Calculated properties

- hexagonal AlInSb2 [P-6m2]: PET-OMat-S (machine-learned potential) atomic volume 32.0 Å³/atom
- cubic cupric sulfide (CuS) [Fm-3m]: GGA-PBEsol atomic volume 13.9 Å³/atom [experiment: CuS (P63/mmc): volume = 17.04 Å³/atom (diffraction)]
- monoclinic GeO8Ti3 [Pm]: PET-OMAD-S (machine-learned potential) atomic volume 16.1 Å³/atom
- GaAl3N4 [Pm]: PET-MAD-S 1.6+D3(BJ) (machine-learned potential) atomic volume 10.6 Å³/atom
- tetragonal B8Fe2SmTb [I4/mmm]: GGA-PBE atomic volume 10.3 Å³/atom
- monoclinic GePd2Si [P2_1/m]: GGA-PBEsol atomic volume 15.2 Å³/atom
- orthorhombic Hf2Si4TaV [Pmmm]: GGA-PBE atomic volume 16.0 Å³/atom
- MnTe [Fm-3m]: r²SCAN (remark: not the ground state) atomic volume 25.4 Å³/atom [experiment: MnTe (P63/mmc): volume = 26.62 Å³/atom (diffraction)]
- tetragonal Al2BaO6Zr [P4/mmm]: PET-OMat-S (machine-learned potential) atomic volume 10.8 Å³/atom
- Sn4Ge9Si3 [Cm]: MACE-MPA-0 (machine-learned potential) atomic volume 25.5 Å³/atom
- trigonal Al3As2N [P3m1]: PET-MAD-S 1.6 (machine-learned potential) atomic volume 18.4 Å³/atom
- 1T-hafnium diselenide [P-3m1]: PBE+D3(BJ) atomic volume 24.3 Å³/atom
- orthorhombic Ni3PdSi8 [Cmmm]: GGA-PBEsol atomic volume 13.8 Å³/atom
- trigonal Al3In5N4P4 [P3m1]: PET-OMAD-S+D3(BJ) (machine-learned potential) atomic volume 17.8 Å³/atom
- PbTiO2Te [P4/mmm]: r²SCAN atomic volume 18.6 Å³/atom
- La2ScAlO6 [I4/m], at 4 GPa: r²SCAN atomic volume 11.8 Å³/atom
- CuBS2 [I-42d], +2.4% biaxial strain in the (001) plane: PET-OMAD-S (machine-learned potential) atomic volume 14.0 Å³/atom
- BaPdO2 [P4/mmm]: r²SCAN atomic volume 15.9 Å³/atom
- tetragonal lead metastannate (PbSnO3) [I4/m]: GGA-PBEsol atomic volume 17.0 Å³/atom [experiment: PbSnO3 (Fd-3m): volume = 15.39 Å³/atom (diffraction)]
- orthorhombic Ag3Al8Cu [C222]: GGA-PBE atomic volume 17.2 Å³/atom
- orthorhombic Pb4Pd [Ccce]: EAM (force field) atomic volume 28.9 Å³/atom
- tetragonal Cd2CuGaSe4 [I-42m]: PBEsol+D3(BJ) atomic volume 23.9 Å³/atom
- hexagonal Co3GeSi2Ti3 [P-62m]: GGA-PBE atomic volume 13.3 Å³/atom
- trigonal S3TeW2 [P3m1]: PBE+D3(BJ) atomic volume 18.9 Å³/atom